## NiAg₃ (Pm3̄m, cubic)
GGA-PBE results
polycrystalline Poisson's ratio ν (Hill average): 0.383
longitudinal wave velocity of the polycrystalline aggregate: 3.899 km/s
transverse wave speed cT in a polycrystalline solid: 1.696 km/s
elastic-constant Debye temperature TD: 226.4 K

## zinc-blende InP
LDA results
polycrystalline Poisson's ratio ν (Hill average): 0.295
calculated Vickers hardness (empirical relation): 5.121 GPa
longitudinal wave velocity of the polycrystalline aggregate: 4.885 km/s
transverse wave speed cT in a polycrystalline solid: 2.636 km/s
elastic-constant Debye temperature TD: 300.4 K
lab value: Poisson's ratio 0.369 (zincblende, 300 K, stress and strain within {111} plane; derived from measured elastic constants, ultrasonic wave velocity), Knoop hardness 535 kgf/mm² (zincblende, 300 K), longitudinal speed of sound 5.16 km/s, transverse speed of sound 3.1 km/s (zincblende, 300 K), Debye temperature 321 K (zincblende, 300 K)

## diamond-cubic Ge (Fd3̄m, cubic)
GGA-PBEsol results
polycrystalline Poisson's ratio ν (Hill average): 0.212
calculated Vickers hardness (empirical relation): 7.235 GPa
longitudinal wave velocity of the polycrystalline aggregate: 4.984 km/s
transverse wave speed cT in a polycrystalline solid: 3.012 km/s
elastic-constant Debye temperature TD: 349.4 K
lab value: Poisson's ratio 0.27 (298 K), microindentation hardness 7.8 GPa, longitudinal speed of sound 5400 m/s, transverse speed of sound 3.26 km/s, Debye temperature 366 K

## cubic TiPbO₃ (Pm3̄m, cubic)
GGA-PBE results
polycrystalline Poisson's ratio ν (Hill average): 0.276
longitudinal wave velocity of the polycrystalline aggregate: 6.041 km/s
transverse wave speed cT in a polycrystalline solid: 3.362 km/s
elastic-constant Debye temperature TD: 480.3 K
lab value: TiPbO3 (phase not stated): Poisson's ratio 0.2 (approximate, ceramic with TiPbO3 main phase); TiPbO3 (P4mm): Debye temperature 337 K (polycrystal, calorimetric, specific heat)

## cubic SrHfO3 (Pm-3m)
rev-vdW-DF2 results
polycrystalline Poisson's ratio ν (Hill average): 0.238
longitudinal wave velocity of the polycrystalline aggregate: 6.420 km/s
transverse wave speed cT in a polycrystalline solid: 3.765 km/s
elastic-constant Debye temperature TD: 517.1 K
lab value: SrHfO3 (orthorhombic perovskite, Pnma): longitudinal speed of sound 6118 m/s (ceramic, 298 K, 91% dense, ultrasonic pulse-echo), transverse speed of sound 3531 m/s (ceramic, 298 K, 91% dense, ultrasonic pulse-echo), Debye temperature 490 K (ceramic, from elastic constants, 91% dense, ultrasonic pulse-echo)

## Ni3Si (Pm-3m)
GGA-PBE results
polycrystalline Poisson's ratio ν (Hill average): 0.287
longitudinal wave velocity of the polycrystalline aggregate: 6.689 km/s
transverse wave speed cT in a polycrystalline solid: 3.653 km/s
elastic-constant Debye temperature TD: 549.1 K

## HgF2 (Fm-3m)
LDA+U results
polycrystalline Poisson's ratio ν (Hill average): 0.417

## Sn₃As₄ (P4̄3m, cubic)
GGA-PBEsol results
polycrystalline Poisson's ratio ν (Hill average): 0.272
longitudinal wave velocity of the polycrystalline aggregate: 3.600 km/s
transverse wave speed cT in a polycrystalline solid: 2.016 km/s
elastic-constant Debye temperature TD: 221.4 K